Simulation summary

beta-IrTi [Pm3̄m, #221], at 4 GPa
functional: r2SCAN meta-GGA
reflectance at 589 nm: 41.74 %
index of refraction at 193 nm: 1.033

SiCl₂F₃I [Cmce, #64]
functional: r2SCAN+D3(BJ)
E_f: -2.0 eV atom⁻¹

MnFe3Co3 [Fmm2]
functional: DFT (PBEsol)
lowest Γ-point phonon frequency excluding acoustic modes (imaginary reported as negative): 55.62 cm⁻¹

HfOS [P213], +1.5% uniaxial strain along [001]
functional: r2SCAN meta-GGA
strain energy: 1.740 meV atom⁻¹
uniaxial stress (tension positive): 2.435 GPa

Ti3Co7 [C2/m], at 5 GPa
functional: r2SCAN meta-GGA
DOS near E_F (about ±0.2 eV): 0.862 states/eV per atom

Hf₂ZrN [P4/nmm, #129]
functional: PET-OMat-S (machine-learned potential)
cell volume per atom: 17 Å³ per atom

Pb₃GeSe₄ [R3̄m, #166]
functional: mBEEF
remark: doubtful
m_h* (harmonic average over directions): 0.117 mₑ

In₃P₂Sb [I4/mmm, #139]
functional: vdW-DF2
DOS near E_F (about ±0.2 eV): 0.732 states/eV per atom

D1a Ni₄W
functional: OFR2
cell volume per atom: 11 Å³ per atom
measured: volume = 11.67 Å³/atom (diffraction)

BiSn₂Pd₈ [C2/m, #12], +0.8% uniaxial strain along [100]
functional: HSE06 hybrid DFT
calculated bandgap energy: 0.0 eV

CaOF [C2/m, #12], +1.2% biaxial strain in the (001) plane
functional: r2SCAN+rVV10
strain energy: 1.727 meV atom⁻¹
average in-plane stress (tensile positive): 1.761 GPa

Rh₈Ru [I4/mmm, #139]
functional: r2SCAN meta-GGA
E_f: 0.0 eV atom⁻¹